Computed values

We ran MACE-MPA-0 (machine-learned potential) on TaAuZn2 [Fm-3m] (remark: without LO-TO splitting) and found that its ω_max(Γ) is 169 cm⁻¹.

In experiments on unstrained SrS (NaCl type, Fm-3m), the smallest direct gap is 4.83 eV (single crystal, 2 K, direct gap at X point). We ran WC on rock-salt strontium sulfide [#225] (ε_[111] = +0.8%, uniaxial) and found that its calculated min. direct gap is 2.838 eV.

When the barium beryllium antimonide BaBe2Sb2 [#139] is calculated with DFT (PBEsol), the lowest Γ-point phonon frequency excluding acoustic modes (imaginary reported as negative) is 25.12 cm⁻¹.

When the zinc lead sulfide ZnPb2S3 [#71] is calculated with HSE06 hybrid DFT (remark: doubtful), the harmonic average of the effective mass of holes over crystal directions is 0.276 mₑ.

When Cs2Pb2I2Cl3Br [Amm2] (+5.4% shear strain between [100] and [001]) is calculated with DFT-LDA, the calculated bandgap is 1.5 eV.

We ran r2SCAN meta-GGA on magnesium metaborate [#66] (remark: doubtful) and found that its harmonic average of the effective mass of holes over crystal directions is 1.126 mₑ.

We ran r2SCAN meta-GGA on intermetallic MnFeZn2 [#225] (remark: without LO-TO splitting) and found that its ω_max(Γ) is 236 cm⁻¹.

Experimentally, TiAl2 (Cmmm) has a volume of 16.09 Å³/atom (diffraction). We ran r2SCAN meta-GGA on intermetallic TiAl2 [#10] and found that its average volume per atom is 16 Å^3/atom.